arsenopyrite (FeAsS), (001) face, 5.3 Å thick layer; DFT-PBEsol (remark: doubtful); work function Φ: 4.96 eV
AgInSn (P3m1), (11-20) surface, 6.9 Å film; r2SCAN+D3(BJ); work function Φ: 4.11 eV
Nb6AsP5 (Imm2, No. 44), (010) face, 15.1 Å thick layer; DFT-PBE; work function Φ: 4.65 eV
CsCl-type AlNi, (110) face, 18.2 Å thick layer; DFT-PBEsol; work function Φ: 4.83 eV; vs observed: work function = 4.81 eV (CsCl structure (B2), (110) face, photoemission low-energy cutoff)
ordered W0.5Mo0.5Si2 (C2/m, No. 12), (100) face, 15.8 Å thick layer; DFT-PBEsol; work function Φ: 4.50 eV
W2MoS4Se2, Sb substituting for Se (next to 2 Mo and 1 W) in a sheet, 1 in 6; DFT-PBE (remark: doubtful); work function Φ: 5.70 eV
HfSeTe, Cl(Te) in a sheet, x_Cl = 14.3%; DFT-PBEsol (remark: doubtful); work function Φ: 4.66 eV
IrRu (P4/mmm, No. 123), (110) face, 5.7 Å thick layer; DFT-PBEsol; work function Φ: 5.26 eV
WHf (Cmmm, No. 65), (100) face, 6.7 Å thick layer; DFT-r2SCAN; work function Φ: 3.61 eV
Mg2Sr Laves phase, (10-10) face, 11.1 Å thick layer; WC; work function Φ: 2.78 eV
CdMg2O3 (P-3m1, No. 164), (10-10) face, 8.1 Å thick layer; DFT-PBEsol; work function Φ: 3.44 eV
TaHfC2 (P4/mmm, No. 123), (110) face, 4.5 Å thick layer; DFT (LDA); work function Φ: 3.47 eV